Formula & Space group & System & Functional & Calculated band gap [eV] & lab value \\
\hline
GaAl$_4$N$_2$As$_3$ & I$\bar{4}$m2 & under an applied pressure of 3 GPa & HSE06 & 0.0 & - \\
SrPb2Te3 & P-3m1 & on the lattice of SrSn2Te3 & HSE06 & 1.7 & - \\
Mg$_2$Cu$_3$SbO$_6$ & R$\bar{3}$c & - & HSE06 & 2.5 & - \\
In4GaAs5 & I-4 & - & HSE06 & 0.5 & In0.8Ga0.2As (alloy, zinc blende, F-43m): band gap 0.52 eV (film, 300 K, photoluminescence) \\
PtI$_2$Br & C2/c & +2% equibiaxial strain in (001), other strain components zero & HSE06 & 1.1 & - \\
Mg2CdI6 & C2/m & - & N12-SX & 3.4 & - \\
Ni4Al5 & P-1 & - & r2SCAN & 0.0 & - \\
VHfCN & R3m & under uniaxial strain of +0.75% in the [1$\bar{1}$00] direction & PBEsol & 0.0 & - \\
Y$_2$Pd$_{12}$BiP & I4/mmm & - & r2SCAN & 0.0 & - \\
Li5HCl4 & I4/mmm & +1% uniaxial strain along [110] & HSE06 & 5.8 & - \\
Fe4Ni2GaGe & P-4m2 & - & r2SCAN & 0.0 & - \\
Re$_3$Fe$_2$Ni$_2$ & Imm2 & under an applied pressure of 15 GPa & PBEsol+DMFT & 0.0 & - \\
WAl$_2$OF$_5$ & I4mm & - & PBEsol & 0.0 & - \\
LaY$_3$Zn$_3$Ga & R3m & R3m ordering, 50% unlike pairs & PBEsol & 0.0 & - \\
FeAu$_3$C$_6$N$_6$ & P$\bar{3}$1m & - & PBEsol & 0.0 & - \\
scandium orthotantalate & Cmmm & - & GW (G0W0 from LDA) & 4.3 & - \\